Calculated properties

Task: estimate the PBEsol result for vanadium aluminum carbide MAX phase [P6<sub>3</sub>/mmc, No. 194] (ε_[0001] = +2%, uniaxial).
Answer: density of states within about 0.2 eV of the Fermi level 0.559 states/eV per atom, energy relative to the unstrained cell 4.284 meV/atom and uniaxial stress, positive in tension 5.672 GPa

Task: estimate the HSE06@PBE result for an ultrathin sheet of NaNbCl<sub>6</sub> (sodium hexachloroniobate) (-3% equibiaxial in-plane strain).
Answer: calculated band gap 4.0 eV

Q: What does r2SCAN give for trigonal Ag<sub>2</sub>PdSn [P3m1, No. 156] (external pressure of 8 GPa)?
A: The volume is 17 Å³/atom.

Task: estimate the LDA result for an ultrathin sheet of LuLaTe<sub>6</sub> (+2.4% equibiaxial in-plane strain) (remark: doubtful).
Answer: density of states within about 0.2 eV of the Fermi level 0.313 states/eV per atom

Task: estimate the PBEsol result for orthorhombic K<sub>2</sub>Ca<sub>2</sub>Cl<sub>5</sub>Br [Cmmm, No. 65].
Answer: volume 31 Å³/atom

Measurements on BN (F-43m) find a density of 3.49 g/cm³ (zincblende, ceramic, sintered compact) and a = 3.616 Å (cubic, 300 K).
Task: estimate the PBEsol result for cubic BN (boron nitride) [F-43m, No. 216].
Answer: density 3.511 g/cm³, mean distance to the nearest neighbour 1.562 Å, lattice constant a 3.607 Å and mean distance from the N site to its 4 nearest neighbours 1.562 Å

Task: estimate the WC result for orthorhombic MnFe<sub>7</sub> [Cmmm, No. 65] (+0.5% equibiaxial strain in (010)).
Answer: net moment 2.0 μB/atom

Q: What does PBEsol give for trigonal InGaPAs [P3m1, No. 156] (+2.25% axial strain along [0001] at fixed cross-section)?
A: The mean distance to the nearest neighbour is 2.453 Å, the shortest distance from P to its first shell of neighbours is 2.393 Å and the longest distance from P to its first shell of neighbours is 2.532 Å.

Task: estimate the PBEsol result for InAl4P5 [R3m] (+0.5% uniaxial strain along [0001]).
Answer: volume 21 Å³/atom

Q: What does PBEsol give for ScZnAlC2 [P-4m2] (at 1.5 GPa)?
A: The change in volume is -1.164 %.

In experiments on SiO2 (P6222) at ambient pressure, the volume is 13.23 Å³/atom (diffraction).
Task: estimate the rigid-ion Morse (force field) result for SiO2 [P6222] (at 4 GPa).
Answer: volume 13 Å³/atom

Task: estimate the r²SCAN+SOC result for monoclinic TaTi<sub>3</sub>Si<sub>3</sub>Ge [Pm, No. 6] (remark: doubtful: it includes the strain energy of another functional's geometry).
Answer: energy of formation -0.4 eV/atom